Calculated properties

YB6 (space group Pm-3m) by SCAN → c$_{33}$ 487 GPa, c$_{44}$ 38.4 GPa, c$_{66}$ 38.4 GPa
B2 RuAl by RPBE → c$_{33}$ 303 GPa, c$_{44}$ 120 GPa, c$_{66}$ 120 GPa
BaNiF$_{4}$ (space group Cmc2$_{1}$) by r²SCANh → calculated minimum direct band gap 5.24 eV
O3-LiVO$_{2}$ by B3LYP → calculated bandgap 2.6 eV
Na$_{2}$O$_{2}$ (space group P$\bar{6}$2m) by r²SCAN → formation energy per atom -1.2 eV/atom [measured: formation enthalpy = -510.9 kJ/mol (298 K)]
hexagonal LaBr$_{3}$ (space group P6$_{3}$/m) by MS2 → average volume per atom 31 Å^3/atom [measured: volume = 30.98 Å³/atom (diffraction)]
rutile MnF$_{2}$ by GGA-PBE → formation energy per atom -2.3 eV/atom [measured: formation enthalpy = -189 kcal/mol (single crystal, 298 K)]
wurtzite GaN by PET-OMat, Reuss's bound at 300 K, on a structure that the potential relaxed and DFT didn't → bulk modulus B 165 GPa [measured: bulk modulus = 195 GPa (wurtzite)]
rutile RuO$_{2}$ by B3LYP (remark: in its own antiferromagnetic order) → total magnetic moment per atom 0.0 μB per atom
stibnite-type Bi$_{2}$S$_{3}$ by r²SCAN0 → calculated bandgap 3.0 eV [measured: band gap = 1.3 eV (direct)]
beta-AgI (space group P63mc) by r²SCAN+D4 → a 4.622 Å, unit-cell parameter c 7.560 Å [measured: a = 4.58, c = 7.494 Å (wurtzite, 298 K)]
Eu2W3O12 (space group C2/c) by HSE (remark: of the electrons alone, at long wavelengths) → index of refraction 1.92, Δn 0.0428